Calculated properties

1. C6H8O4 [P1], +2.4% biaxial strain in the (010) plane: SCAN+rVV10 (remark: doubtful) average electron effective mass 2.91 m_0
2. Na₂ScBiSe₂S₂ [P2/m, No. 10], +0.5% equibiaxial strain in (001): v2-sregTM (remark: doubtful) average electron effective mass 0.82 m_0
3. cyanogen [Pbca, No. 61], pressurized to 0.5 GPa: rev-vdW-DF2 mean atomic volume 15 Å³/atom
4. Na₄HgP₂ [R-3m, No. 166]: HSE06 hybrid DFT (remark: doubtful: it includes the strain energy of another functional's geometry) enthalpy of formation -0.4 eV atom⁻¹
5. BaSrHfS4 [P21/m]: r2SCAN meta-GGA directional harmonic mean hole mass ⟨1/mh*⟩⁻¹ 1.462 m_0
6. C₁₅H₁₀O₂ [P-1, No. 2]: HSE06+D3(BJ) (remark: without LO-TO splitting) ω_max(Γ) 3258 cm^-1
7. VCu₈ [I4/mmm, No. 139], +4.5% uniaxial deformation along [001], cell otherwise fixed: DFT (PBEsol) (remark: not the ground state; doubtful) total energy per atom referenced to zero strain 13.00 meV atom⁻¹
8. NaLiCa₂Br₆ [R3, No. 146], in the NaLiCa₂Cl₆ lattice: HSE06+BSE lowest direct exciton binding energy 0.741 eV, index of refraction at 589 nm (excitons included) 2.004
9. Sc3Ni4Zn2 [C2/m]: DFT (PBEsol) mean atomic volume 14 Å³/atom
10. SnAs2Se2Te2 [I-4m2]: PET-OMat-S (machine-learned potential) (remark: without LO-TO splitting) ω_max(Γ) 152 cm^-1
11. Hg2Mg3SSe4 [R3m], +2.4% uniaxial strain along [0001]: DFT-LDA (remark: doubtful: the gap is so narrow that the bands may be crossed or inverted) calculated VBM–CBM gap 0.0 eV
12. Ba₃SnS₄ [Pmm2, No. 25]: DFT (PBEsol) average electron effective mass 0.50 m_0
13. ZrSnTe₄ [Cmc2₁, No. 36]: rev-vdW-DF2 mean atomic volume 32 Å³/atom
14. CrCdO6I [P-31m]: r2SCAN meta-GGA (remark: doubtful) magnetic moment per atom 0.1 μB per atom
15. PtS₂O₈ [C2/m, No. 12]: rev-vdW-DF2 enthalpy of formation -1.1 eV atom⁻¹
16. SrZnBiF [P4/nmm, No. 129]: DFT (PBEsol) mean atomic volume 22 Å³/atom
17. CS2 [Pnma], at 2 GPa: vdW-DF3-opt2 (remark: without LO-TO splitting) ω_max(Γ) 1521 cm^-1; vs observed: CS2 (Cmce) at ambient pressure: highest zone-centre phonon = 1530 cm⁻¹ (ATR infrared)
18. Nb₂Mo₅ [R-3m, No. 166]: r2SCAN meta-GGA density 9.705 g/cm3, mean NN distance 2.726 angstrom, lattice parameter a 4.510 angstrom, lattice parameter c 19.40 angstrom, mean distance between the molybdenum site and the 8 closest atoms 2.759 angstrom
19. Cd₅Zn₂Se₃Te₄ [R3m, No. 160]: Stillinger-Weber (force field) mean atomic volume 30 Å³/atom
20. MnFeCo₂Pd₆ [P2₁/m, No. 11]: SevenNet-l3i5 (machine-learned potential) mean atomic volume 14 Å³/atom
21. La₂Cu₂AlInGa₄ [Pmm2, No. 25]: r2SCAN meta-GGA density 6.894 g/cm3, mean NN distance 2.605 angstrom, lattice parameter a 4.297 angstrom, b-axis lattice constant 4.315 angstrom, lattice parameter c 10.73 angstrom, mean distance between the copper site and the 5 closest atoms 2.487 angstrom
22. ScAgIn₂ [P4/mmm, No. 123], ordering with P4/mmm symmetry, 33% of pairs unlike: MACE-MPA-0 (machine-learned potential) mean atomic volume 22 Å³/atom
23. TiTa₂NiSi₄ [Pmm2, No. 25], pressurized to 3 GPa: PET-OMat-S (machine-learned potential) mean atomic volume 14 Å³/atom
24. C₁₁H₂₄Cl₆In₂Te₂ [P-1, No. 2]: HSE06+D3 calculated minimum direct energy gap 4.642 eV, directional harmonic mean hole mass ⟨1/mh*⟩⁻¹ 3.794 m_0
25. Li₂LaYS₄ [I-4m2, No. 119]: HSE06 hybrid DFT strong-absorption edge at α = 10 × 10⁴ cm⁻¹ 3.762 eV, reflectance at 589 nm 17.37 %, n(589 nm) 2.429, extinction coefficient k at 589 nm 0.000, n(193 nm) 2.316, extinction coefficient k at 193 nm 1.416
26. In2AsSb [Pmn21]: HSE12s (remark: doubtful: it includes the strain energy of another functional's geometry) ΔE vs. Pmc21 order 5.331 meV atom⁻¹
27. RhPdP [P4/nmm, No. 129], in the RhPdAs lattice: DFT (PBEsol) calculated VBM–CBM gap 0.0 eV
28. Mn₆BSi₂ [P-62m, No. 189], spin-paired calculation: r2SCAN meta-GGA n(589 nm) 2.693, n(193 nm) 2.043, extinction coefficient k at 193 nm 1.867
29. V4W [I4/m]: HSE06 hybrid DFT electronic density of states near the Fermi level (within about 0.2 eV) 1.000 states/eV per atom, G_VRH 33.80 GPa, isotropic Young's modulus in the Voigt–Reuss–Hill (VRH) scheme 96.62 GPa, second-order elastic constant C11 297.2 GPa, second-order elastic constant C12 219.2 GPa, second-order elastic constant C13 165.9 GPa
30. Ni₄GeSi₃ [P4mm, No. 99]: r2SCAN meta-GGA softest optical mode frequency at q = 0 (negative if unstable) 70.43 cm^-1
31. Zr2CrWN4 [C2/m]: r2SCAN meta-GGA density 9.154 g/cm3, mean NN distance 2.154 angstrom, lattice parameter a 9.857 angstrom, b-axis lattice constant 3.139 angstrom, lattice parameter c 5.689 angstrom, conventional-cell β 102.1 degrees
32. Na2GeSSe2 [Cmc21]: r2SCAN+rVV10 average electron effective mass 0.42 m_0